First-principles data

PbTa2O6 (P4/mmm), uniaxially strained by +2.25% along [001], zero transverse strain; HSE; calculated band gap: 3.15 eV
weberite-type La3TaO7 (Cmcm), -3% uniaxial strain along [010]; HSE; calculated band gap: 4.89 eV; vs lab value: unstrained La3TaO7 (orthorhombic weberite, Cmcm): band gap = 4.6 eV
Ca2Zn3STe4 (R3m); HSE; calculated band gap: 2.05 eV
YScHf (I4mm); rVV10; calculated band gap: 0.00 eV
ZnTe, shear strain of +4.5% between the [001] and [110] directions; HSE; calculated band gap: 2.06 eV; vs lab value: unstrained ZnTe (F-43m): band gap = 2.28 eV (298 K)
rock salt TaC, uniaxially strained by +4.5% along [110], zero transverse strain; GGA-PBEsol; calculated band gap: 0.00 eV
ZrTiAs2 (R-3m); HSE; calculated band gap: 0.00 eV
Mo2VN3 (Amm2); HSE; calculated band gap: 0.00 eV
SrOF (C2/m); DD-RSH-CAM; calculated band gap: 8.56 eV
RbBrF2 (P63/mmc), -1% biaxial strain in the (0001) plane; HSE; calculated band gap: 4.57 eV
TiNbRu2 (P4/mmm), shear strain of +1.2% between the [100] and [001] directions; OFR2; calculated band gap: 0.00 eV
TaWSe3Te (P3m1), +3% (0001) biaxial strain, out-of-plane dimension fixed; r2SCAN+rVV10; calculated band gap: 0.00 eV
CdHg2ZnTe4 (Amm2); PBEsol+U; calculated band gap: 0.00 eV
Ge2MgS2Te (P3m1); HSEsol+SOC; calculated band gap: 0.62 eV
HfTiSe6 (Pm); HSE06+D3(BJ); calculated band gap: 0.42 eV
stannite Cu2HgSiTe4 (I-42m), +3% biaxial strain in the (110) plane; LDA; calculated band gap: 0.00 eV
InGaAl2N4 (I-42m), +1.2% (001) biaxial strain; HSE; calculated band gap: 3.10 eV
SnPb3F4Br4 (Cm), -0.8% uniaxial strain along [010]; rev-vdW-DF2; calculated band gap: 2.49 eV
Ca2SnTe3 (P-3m1); HSE; calculated band gap: 1.78 eV
AgAlTe2 (P-4m2), lattice parameters set to AgGaTe2 values; HSE; calculated band gap: 1.42 eV; vs lab value: unstrained AgAlTe2 (I-42d): band gap = 2.27 eV (300 K, room-temperature measurement quoted from Tell et al.)
MgCd2ZnSe4 (Pm), at 2 GPa; DD-RSH-CAM; calculated band gap: 2.73 eV
CdI2-type SiS2 (P-3m1), +3% (0001) biaxial strain; DSH; calculated band gap: 2.55 eV
RbK5P2 (P3m1); RS-DDH; calculated band gap: 0.99 eV
KInS (P2_1/m); HISS+SOC; calculated band gap: 1.62 eV